* BaMgSbH in P4/nmm: SCAN+rVV10 hole effective mass m_h* harmonically averaged over directions 0.401 m_0
* perfluoropentacene in C2/m: r2SCAN+rVV10 (remark: doubtful) hole effective mass m_h* harmonically averaged over directions 1.057 m_0
* KRb3Li4Te4 in I4mm, -1.5% biaxial strain in the (001) plane: WC (remark: doubtful) hole effective mass m_h* harmonically averaged over directions 0.737 m_0
* C₂₆H₁₆O₂ in P2₁/c, +3% biaxial strain in the (010) plane: r2SCAN+D3(BJ) hole effective mass m_h* harmonically averaged over directions 2.202 m_0
* zirconium trisulfide in P2₁/m: r2SCAN+D3(BJ) hole effective mass m_h* harmonically averaged over directions 0.708 m_0; vs experimental value: hole mass = 0.49 m_e (along a, nano-ARPES)
* C₁₃H₁₀N₄O₅ in C2, -1.5% biaxial strain in the (010) plane: r2SCAN+D3(BJ) (remark: doubtful) hole effective mass m_h* harmonically averaged over directions 3.115 m_0
* krypton in Fm3̄m, at 1 GPa: GLLB-SC hole effective mass m_h* harmonically averaged over directions 1.980 m_0
* germanium dioxide in C2/m: HSE06 hybrid DFT (remark: doubtful) hole effective mass m_h* harmonically averaged over directions 3.467 m_0
* Cu2SiS2Se in Imm2: r2SCAN meta-GGA (remark: doubtful) hole effective mass m_h* harmonically averaged over directions 1.101 m_0
* C₆H₆O₇ in P2₁2₁2₁, at 1.5 GPa: r2SCAN+rVV10 (remark: doubtful) hole effective mass m_h* harmonically averaged over directions 7.617 m_0
* C₇H₅Br₂NO₂ in P1̄, +1% uniaxial strain along [010]: r2SCAN+D3(BJ) hole effective mass m_h* harmonically averaged over directions 2.715 m_0, energy relative to the unstrained structure 0.080 meV per atom, uniaxial stress (tension positive) 0.243 GPa
* SrPtH₄ in Immm, +3.38% shear strain between [001] and [100]: r2SCAN-L hole effective mass m_h* harmonically averaged over directions 0.512 m_0, energy relative to the unstrained structure 0.530 meV per atom, τ 0.406 GPa
* Sr2STe in P4/nmm: SCAN hole effective mass m_h* harmonically averaged over directions 0.669 m_0
* RbCl2 in I4/mmm, +3% biaxial strain in the (110) plane, other dimensions held: r2SCAN meta-GGA (remark: doubtful: two programs disagree under PBEsol) hole effective mass m_h* harmonically averaged over directions 1.447 m_0
* Tl₂Al₂SeS₃ in C2/m: vdW-DF3-opt2 hole effective mass m_h* harmonically averaged over directions 1.129 m_0
* TeAsBr in P3m1: DFT-LDA hole effective mass m_h* harmonically averaged over directions 0.703 m_0